ordered Ge0.75Si0.25 [P3m1], +2% equibiaxial strain in (0001); r²SCAN (remark: doubtful: the gap is so narrow that the bands may be crossed or inverted); computed E_g^dir 0.043 eV
PbSn2Te3 [P-3m1]; PET-OMAD-S (machine-learned potential); VRH shear modulus G 21.60 GPa; Young's modulus E in the Hill approximation 55.42 GPa; elastic stiffness coefficient c11 71.27 GPa; elastic stiffness coefficient c12 19.67 GPa; elastic stiffness coefficient c13 36.54 GPa; elastic stiffness coefficient c33 55.29 GPa
SrNiCu2 [R3m]; PET-OMat-S (machine-learned potential); VRH shear modulus G 26.35 GPa; Young's modulus E in the Hill approximation 68.93 GPa; elastic stiffness coefficient c11 140.6 GPa; elastic stiffness coefficient c12 57.36 GPa; elastic stiffness coefficient c13 21.18 GPa; elastic stiffness coefficient c33 86.03 GPa
FeCo [Amm2]; GGA-PBEsol (remark: doubtful: the cells may be in different spin or electronic states, so their differences needn't come from the stated change); net spin moment 0.18 μB per atom [measured: Fe0.5Co0.5 (Pm-3m): saturation moment per atom = 2.42 μB (magnetization)]
BaCaIn2AsP [C2/m]; GGA-PBEsol; softest optical mode frequency at q = 0 (negative if unstable) 46.26 1/cm
AgBr3 [R-3m]; r²SCAN (remark: without LO-TO splitting); highest phonon wavenumber at q = 0 (without LO–TO splitting) 177 1/cm
Zr3TeS3Se2 [Cm]; r²SCAN+rVV10; mean interatomic distance between sulfur and its 3 nearest neighbouring atoms 2.571 Å; mean interatomic distance between tellurium and its 3 nearest neighbouring atoms 2.899 Å
AgCuF6 [P312], +1.2% shear strain between [11-20] and [1-100]; r²SCAN (remark: without LO-TO splitting); highest phonon wavenumber at q = 0 (without LO–TO splitting) 489 1/cm
CaF2-type cobalt disilicide; r²SCAN; EPC constant λ 0.388; electronic MFP λ_e (T = 300 K) 11.07 nm
Cu3HgAl8 [Pm-3m]; r²SCAN; mean atomic volume 16.7 Å³/atom
Al2Ga2P2NSb [Pmm2]; GGA-PBEsol; mean atomic volume 18.8 Å³/atom
Ge3S5Te [P31m]; mTASK (remark: doubtful); hole eff. mass (directional harmonic avg.) 0.588 m_e
WSeTe [Pm]; optB88-vdW; formation energy -0.28 eV/atom
HgPtCl6 [C2/m]; RS-DDH; computed E_g^dir 3.156 eV
Al3Au2Zn [P4/mmm]; r²SCAN; density 9.173 g/cm³; average distance from each atom to its closest neighbor 2.616 Å; lattice parameter a 3.501 Å; lattice parameter c 7.977 Å; mean distance between the aluminum site and the 14 closest atoms 2.986 Å
delafossite CuAlO2 [R-3m], +2% biaxial strain in the (10-10) plane; DFT-LDA (remark: without LO-TO splitting); highest phonon wavenumber at q = 0 (without LO–TO splitting) 733 1/cm [measured: unstrained CuAlO2 (rhombohedral delafossite, R-3m): highest zone-centre phonon = 767.2 cm⁻¹ (Raman spectroscopy)]